Calculated properties

compound & symmetry & theory & mean atomic volume [A^3/atom] & measured \\
\hline
Ga$_{3}$Sc$_{5}$ & No. 193 & revTPSS & 20.6 & - \\
O$_{2}$Os & No. 136 & rev-vdW-DF2 & 10.7 & volume = 10.75 Å³/atom (diffraction) \\
Cu6Sn5 & C2/c & optB86b-vdW & 17.9 & volume = 17.78 Å³/atom (diffraction) \\
orthorhombic Al$_{2}$O$_{12}$W$_{3}$ & - & PBEsol, at 300 K with vibrations, on the crystal relaxed again in that & 15.6 & - \\
CeCoIn5 & P4/mmm & r2SCAN & 23.0 & volume = 22.80 Å³/atom (diffraction) \\
body-centered cubic Mo & - & MS2 & 15.5 & volume = 15.57 Å³/atom (diffraction) \\
CsCl-type IrSc & - & r2SCAN & 16.6 & volume = 16.48 Å³/atom (diffraction) \\
Ni4B3 & Pnma & AM05 & 8.1 & volume = 8.36 Å³/atom (diffraction) \\
O$_{2}$Th & No. 225 & vdW-DF2 & 15.7 & volume = 14.63 Å³/atom (diffraction) \\
Hg$_{3}$Te$_{4}$Tl$_{2}$ & No. 15 & optB88-vdW & 33.6 & volume = 31.42 Å³/atom (293 K, diffraction) \\
tetragonal erbium phosphate & - & r2SCAN0 & 11.5 & volume = 11.73 Å³/atom (diffraction) \\
rock-salt OU & - & AM05 & 13.7 & volume = 14.89 Å³/atom (diffraction) \\
I$_{3}$Zr & No. 59 & MS2 & 42.4 & I3Zr (P63/mcm): volume = 37.78 Å³/atom (diffraction) \\
AlB2-type B$_{2}$Ho & - & PBE+D3 & 11.6 & volume = 11.85 Å³/atom (diffraction) \\
AlNdO$_{3}$ & No. 167 & PBEsol & 10.5 & volume = 10.69 Å³/atom (diffraction) \\
Sc5Pb3 & P63/mcm & LDA & 22.8 & volume = 23.90 Å³/atom (diffraction) \\